Computed values

formula, symmetry, case, method, remark, result, observed
Pt3SSe5, R3, -, r²SCAN+D3(BJ), -, lattice constant a 6.400 Å; lattice constant c 15.76 Å; density 9.019 g/cm³; mean distance to the nearest neighbour 2.464 Å; mean distance from Se to its 3 nearest neighbours 2.507 Å, -
Zr3C2N, P-3m1, -, r²SCAN, -, formation energy -1.41 eV/atom, -
Mg2Si2Bi3Sb, C2, -, HSE, -, volume 32.0 Å³/atom, -
Hf3Mg3NiPd5, Cmm2, -, GGA-PBEsol, -, density of states within about 0.4 eV of the Fermi level 0.588 states/eV per atom; highest zone-centre vibration of the computed cell 268.4 cm⁻¹; energy of mixing from MgHfPd2 and MgHfNi2 in the P4/mmm structure 1.206 meV/atom, -
HfZrCu, P4/mmm, -, r²SCAN, "doubtful: the average over energy may be far from the value at the Fermi level itself, and can even change the other way", density of states within about 0.2 eV of the Fermi level 0.515 states/eV per atom, -
Cr2MoRh9, P-3m1, -, r²SCAN, -, volume 13.7 Å³/atom, -
AsAuO4, C2/c, -, r²SCAN, -, volume 15.4 Å³/atom, -
SrSe4, C2/c, -, GGA-PBEsol, -, mean electron effective mass 0.25 m_e, -
SbSeBr, P21/m, -, LDA, -, lowest optical phonon at the zone centre (negative if imaginary) 51.49 cm⁻¹, -
WZ aluminum arsenide, -, pressure: 4 GPa, LDA, -, volume 21.3 Å³/atom, AlAs (F-43m) at ambient pressure: volume 22.67 Å³/atom (diffraction)
ScCuSnS3, Cmc21, -, GGA-PBEsol, -, volume 19.2 Å³/atom, -
Cs3FO4, I4/mmm, -, HSE, -, density of states within about 0.2 eV of the Fermi level 1.195 states/eV per atom, -
ordered Mg0.25Zn0.75Se, P-43m, -, r²SCAN, -, hole mass (harmonic mean over directions) 0.340 m_e, -
AuPt5, P4/mmm, (001) plane strained biaxially by -1.2%, HSE12, -, calculated band gap 0.00 eV, -
Cd2S3Zn, Cmc21, -, GGA-PBEsol, -, highest zone-centre vibration of the computed cell 315.3 cm⁻¹, -
HfTaO4, I41md, -, HSE, "doubtful: the run may have ended in a false, metastable or unconverged electronic or spin state", calculated band gap 0.00 eV, -